First-principles data

HSE06 hybrid DFT predicts that the (11-20) surface plane of rhombohedral ordered Cd0.6Zn0.4Se0.2Te0.8 [R3m] (6.6 Å thick) has a calculated min. direct gap of 2.319 eV.
r2SCAN+SOC predicts that the (110) surface plane of monoclinic BeCl3Tl [C2/m] (13.5 Å thick) has a calculated min. direct gap of 4.426 eV.
TM predicts that an isolated sheet of monoclinic BrF2GeTl [P2_1/m] (2 monolayers) (remark: doubtful: the cell may not be fully relaxed) has a calculated min. direct gap of 2.616 eV.
DFT (PBEsol) predicts that orthorhombic Lu2O5Zr [Cmcm] has a calculated min. direct gap of 4.202 eV.
GW (G0W0 from r2SCAN) gives Ca2PN3 [Cmce] a calculated min. direct gap of 4.228 eV.
DFT (PBEsol) predicts that orthorhombic GaLaSe2 [Pmc2_1] has a calculated min. direct gap of 1.062 eV.
DFT (PBEsol) predicts that the (11-20) surface of delafossite ScCuO2 [R-3m] (4.8 Å film) has a calculated min. direct gap of 2.081 eV. In the lab, bulk ScCuO2 (3-layer polytype, R-3m) shows an optical gap of 3.88 eV (powder, UV-vis absorption spectra).
HISS+SOC predicts that the (11-20) surface of BaTiF6 [R-3m] (7.4 Å film) has a calculated min. direct gap of 8.158 eV.
HSE12 predicts that monoclinic BBiS4Sr [C2/m] has a calculated min. direct gap of 2.930 eV and a directionally averaged hole effective mass (harmonic mean) of 0.595 m_0.
GW (G0W0 from r2SCAN) predicts that the (110) surface plane of cubic lithium iodide (LiI) [Fm-3m] (4.2 Å thick) (remark: doubtful) has a calculated min. direct gap of 7.047 eV. When bulk LiI (NaCl structure, Fm-3m) is measured, the band gap is 6.1 eV.
HSE06 hybrid DFT predicts that the (10-10) surface plane of rhombohedral AsBa2Pd6Si [R-3m] (7.7 Å thick) has a calculated min. direct gap of 0.326 eV.
HSE06 hybrid DFT gives the (100) surface of Cs2PbCl2Br2 [I4/mmm] (14.0 Å film) a calculated min. direct gap of 3.583 eV.
HSE06 hybrid DFT predicts that monoclinic Ag2Ba2CaS4 [C2/m] has a calculated min. direct gap of 2.462 eV.
HSE06 hybrid DFT predicts that the (110) surface of NaPoSe2 [I41/amd] (8.4 Å film) has a calculated min. direct gap of 0.794 eV.
HSEsol predicts that the (11-20) surface plane of hexagonal lead sulfide (PbS) [P6_3/mmc] (8.1 Å thick) has a calculated min. direct gap of 1.611 eV. Experiment gives bulk PbS (rocksalt, Fm-3m) a smallest direct gap of 0.41 eV (300 K, direct).
DFT-LDA predicts that a (110) slab of silver bromide (AgBr) (slab thickness of about 14 Å) has a calculated min. direct gap of 0.562 eV.
sX-LDA gives monoclinic GeS3Sn [P2_1/c] a calculated min. direct gap of 2.010 eV. When it is measured, the band gap is 2.23 eV.
HSE06 hybrid DFT predicts that Mg2C [Fm-3m] has a calculated min. direct gap of 2.324 eV.
HSE06 hybrid DFT gives tetragonal Ba2FInO3 [P4/nmm] a calculated min. direct gap of 4.465 eV.
HISS+SOC gives the (100) surface plane of triclinic CoLaN3 [P-1] (8.1 Å thick) a calculated min. direct gap of 2.175 eV.
WC gives the (11-20) surface of KBaSb [P63/mmc] (11.9 Å film) (remark: doubtful: the gap is so narrow that the bands may be crossed or inverted) a calculated min. direct gap of 0.115 eV.
HSE12 gives a sheet of ZrSe2 [P63mc] (2 layers) a calculated min. direct gap of 2.137 eV and a directionally averaged hole effective mass (harmonic mean) of 0.200 m_0. In experiments on bulk ZrSe2 (P-3m1), the smallest direct gap is 1.61 eV.
HISS gives the (100) surface plane of tetragonal ordered Mg0.5Zn0.5O [P-4m2] (8.1 Å thick) a calculated min. direct gap of 4.443 eV. Measurements on Mg0.5Zn0.5O (alloy, P63mc) find a band gap of 4.5 eV (film).
DFT-LDA predicts that the (110) surface plane of tetragonal ordered Rb0.5K0.5Br0.5I0.5 [P4/mmm] (10.4 Å thick) has a calculated min. direct gap of 3.865 eV.
HSE06 hybrid DFT predicts that the (11-20) surface plane of rhombohedral calcium ruthenium trioxide (CaRuO3) [R-3c] (5.5 Å thick) (remark: doubtful: the run may have ended in a false, metastable or unconverged electronic or spin state) has a calculated min. direct gap of 1.523 eV and a maximum local spin moment of 0.035 μ_B.
r2SCAN+rVV10 predicts that the (11-20) surface plane of rhombohedral ordered Hg0.2Zn0.8S0.4Te0.6 [R3m] (8.3 Å thick) has a calculated min. direct gap of 1.775 eV.
HSE06 hybrid DFT gives the (010) surface of Mg2Ta2O7 [P-1] (15.4 Å film) a calculated min. direct gap of 5.698 eV.
HISS gives an isolated sheet of monoclinic Mo2S6Ti [Cm] (1L) a calculated min. direct gap of 0.731 eV.
DFT (PBEsol) predicts that the (10-10) surface of PbAl2ZrO6 [P-3m1] (9.0 Å film) has a calculated min. direct gap of 1.521 eV.
HSE06 hybrid DFT predicts that the (100) surface of Cs4TeHI [I4mm] (14.1 Å film) has a calculated min. direct gap of 1.655 eV.
HSE06 hybrid DFT gives the (010) surface plane of orthorhombic lithium aluminum selenide (LiAlSe2) [Pna2_1] (12.4 Å thick) a calculated min. direct gap of 3.994 eV. When bulk LiAlSe2 (Pna21) is measured, the band gap is 3.6 eV (powder, optical band gap).
HSE06 hybrid DFT predicts that the (100) surface of Sn5SSe4 [I4/mmm] (8.4 Å film) has a calculated min. direct gap of 1.189 eV.